Compound; Symmetry; Case; Theory; Remark; Result; measured
intermetallic Fe3CoPtNi7; Pmmm, no. 47; -; EAM (force field); without LO-TO splitting; highest zone-center phonon 306 cm-1; -
lithium vanadium selenide LiVSe2; R3m, no. 160; -; PBEsol; -; electron effective mass 0.91 m_e; -
intermetallic LiNbCoAl; F-43m, no. 216; -; r2SCAN; -; "onset of strong absorption (10 per μm) 1.426 eV; reflectance at 589 nm 68.39 %; refractive index at 589 nm 6.834; extinction coefficient at 589 nm 5.011; refractive index at 193 nm 2.096; extinction coefficient at 193 nm 1.995"; -
chalcopyrite magnesium silicon nitride; I-42d, no. 122; -; PBEsol; -; volume 10.6 Å³/atom; -
LiSbSe2; R-3m, no. 166; -; vdW-DF3-opt1; -; formation energy -0.68 eV/atom; -
FH5Rb2Sn; I4mm, no. 107; -; optPBE-vdW; -; volume 18.0 Å³/atom; -
intermetallic Ti4NiRh; P4/mmm, no. 123; -1% biaxial strain in the (001) plane; r2SCAN; doubtful: the average over energy may be far from the value at the Fermi level itself, and can even change the other way; density of states within about 0.2 eV of the Fermi level 0.644 states/eV per atom; -
intermetallic V8Cr; I4/mmm, no. 139; on the lattice of Ti8Cr; rVV10; -; density of states within about 0.2 eV of the Fermi level 2.121 states/eV per atom; -
SiSb4Te7; P-3m1; -; PBEsol0; doubtful; computed band gap 1.03 eV; -
Ca2MnO6Sb; C2/m, no. 12; +1.2% shear strain between [001] and [010]; r2SCAN; not the ground state; "hole mass (harmonic mean over directions) 1.419 m_e; largest spin moment on one atom 3.425 μB; energy relative to the unstrained cell 0.437 meV/atom; shear stress 0.990 GPa"; -
Heusler AlCo2Nb; Fm-3m, no. 225; at 8 GPa; r2SCAN; -; magnetic moment 0.50 μB/atom; AlCo2Nb (Fm-3m) at ambient pressure: saturation moment per atom = 0.338 μB (at 4.2 or 5 K)
FeCoNi6B4; Amm2; at 8 GPa; r2SCAN; -; "lattice constant a 4.128 Å; lattice constant b 7.042 Å; lattice constant c 6.935 Å; density 8.404 g/cm³; mean distance to the nearest neighbour 2.081 Å; shortest distance from B to its first shell of neighbours 2.024 Å"; -
intermetallic BaZnCd6; P4/mmm, no. 123; +2% biaxial strain in the (110) plane; r2SCAN; -; "density of states within about 0.2 eV of the Fermi level 0.456 states/eV per atom; energy relative to the unstrained cell 3.538 meV/atom; mean in-plane stress, positive in tension 1.129 GPa"; -
NiTa2O6; P42/mnm; -; WC; -; largest spin moment on one atom 1.550 μB; ordered moment = 1.6 μB (for Ni, 1.5 K, neutron powder diffraction)
intermetallic Ag3Co3Al; R3m, no. 160; spins ferromagnetic; r2SCAN; doubtful; volume 14.3 Å³/atom; -
Mg2STe; P1, no. 1; -; PBEsol; -; formation energy -1.08 eV/atom; -